Simulation summary

Nb2SeS (Cm), -1% biaxial strain in the (001) plane | GGA-PBEsol | computed band gap 0.0 eV
β-Si3N4 (P63/m), -2.4% uniaxial strain along [0001], other dimensions held | LDA (remark: doubtful) | mean electron effective mass 0.78 m_e; vs measured: Si3N4 (amorphous): electron mass = 0.5 m_e (film, approximate value)
CuBC4N4 (#215), biaxially strained by -2% in the (110) plane | HSE | computed band gap 4.8 eV
TiHf2Se6 (#148), at the lattice parameters of Hf2ZrSe6 | rMS-RPBEl | computed band gap 0.5 eV
Pt5CrAs (#123) | PET-OMat-S (machine-learned potential) | formation energy -0.2 eV/atom
Cu2LaO4 (#88) | GGA-PBEsol | density of states within about 0.4 eV of the Fermi level 0.397 states/eV per atom | spin polarisation near the Fermi level 10.16 % | shear modulus (Hill average) 44.80 GPa | Young's modulus (Hill average) 122.7 GPa | elastic constant C11 195.9 GPa | elastic constant C12 109.1 GPa
Fe4USi4 (#87), biaxially strained by +3.6% in the (001) plane | HISS (remark: not the ground state) | net magnetic moment 0.7 μB/atom
HfSTe (#216) | PET-OMat-S (machine-learned potential) | formation energy -1.2 eV/atom
Ge3Nb3N4O6 (#38), at the lattice parameters of Zr3Nb3N4O6 | r²SCAN | computed band gap 0.0 eV
BiNbTi (#129) | HSE | lowest optical phonon at the zone centre (negative if imaginary) 78.81 cm⁻¹
NiLaO6Cl (#149) | HISS (remark: not the ground state) | lowest optical phonon at the zone centre (negative if imaginary) 119.3 cm⁻¹
CoMo4Nb5 (#123) | LDA | reflectance at 589 nm 61.34 % | refractive index at 589 nm 3.155 | extinction coefficient at 589 nm 3.922 | refractive index at 193 nm 0.819 | extinction coefficient at 193 nm 2.937
monoclinic WZnO4, under 20 GPa | r²SCAN | mean electron effective mass 1.42 m_e
ordered In0.75Ga0.25Se (#156), uniaxial ε_[11-20] = -2.4%, ε⊥ = 0 | LDA | mean electron effective mass 0.07 m_e
ZnCu2SiS2Se2 (#42), under 4 GPa | MACE-MPA-0 (machine-learned potential) | volume 19 Å³/atom
Ga2Ba3Ge2 (#71), biaxially strained by -1.2% in the (001) plane | r²SCAN | longest distance from Ge to its first shell of neighbours 2.568 Å | strain normal to the (001) plane 0.803 %
NbVPt2 (P4/mmm) | GGA-PBEsol | density 15.01 g/cm³ | mean distance to the nearest neighbour 2.707 Å | lattice constant a 2.726 Å | lattice constant c 23.85 Å | mean distance from the Nb site to its 12 nearest neighbours 2.801 Å
Mn6CrHf5 (#71) | MACE-MPA-0 (machine-learned potential) | shear modulus (Hill average) 66.92 GPa | Young's modulus (Hill average) 170.5 GPa | Poisson's ratio (Hill average) 0.274 | longitudinal speed of sound in a polycrystal 4.285 km/s | transverse speed of sound in a polycrystal 2.392 km/s | elastic Debye temperature 321.0 K
AgZn2GaSe4 (I-42m) | HSE | computed band gap 1.8 eV
Sr2Ba2Se3Te (#139), under 8 GPa | LDA | mean electron effective mass 0.31 m_e
hcp Co (P63/mmc) | HSE | computed band gap 0.0 eV; vs measured: band gap = 0 eV (a metal, no gap)
UAsTe (P4/nmm), +1.5% biaxial strain in the (001) plane | r²SCAN | volume 27 Å³/atom; vs measured: unstrained UAsTe (P4/nmm): volume = 25.36 Å³/atom (diffraction)
S (#15), under 2 GPa | HSE06+D3 | computed band gap 3.0 eV; vs measured: S (native sulfur, Fddd) at ambient pressure: band gap = 2.6 eV (approximate)
AlSBr (#160) | r2SCAN+D3(BJ) | volume 25 Å³/atom
Cu2SiSe4 (I-42m) | SevenNet-0 (machine-learned potential) | formation energy -0.3 eV/atom
Co5IrMo2 (#38) | r²SCAN | lattice constant a 4.170 Å | lattice constant b 5.191 Å | lattice constant c 8.898 Å | density 11.70 g/cm³ | mean distance to the nearest neighbour 2.511 Å
Pt3CoGe4 (Pm) | PET-OMat-S (machine-learned potential) | shear modulus (Hill average) 52.22 GPa | Young's modulus (Hill average) 139.4 GPa | Poisson's ratio (Hill average) 0.335 | longitudinal speed of sound in a polycrystal 4.157 km/s | transverse speed of sound in a polycrystal 2.071 km/s | elastic Debye temperature 274.9 K
ZnTiLa2As2O2 (#115) | HSE | volume 19 Å³/atom
ordered Ta1.5Nb0.5Mo (#139) | r²SCAN | lattice constant a 4.588 Å | lattice constant c 19.51 Å | density 13.39 g/cm³ | mean distance to the nearest neighbour 2.800 Å | shortest distance from Nb to its first shell of neighbours 2.819 Å | longest distance from Nb to its first shell of neighbours 2.826 Å
Mo4ZrHfO16 (#5) | r²SCAN (remark: doubtful: two programs disagree under PBEsol) | reflectance at 589 nm 17.22 % | extinction coefficient at 193 nm 1.182
Ga2SiSe (#122) | GGA-PBEsol | computed smallest direct gap 0.979 eV
Sc4P2SbAsO16 (#71) | r²SCAN | volume 10 Å³/atom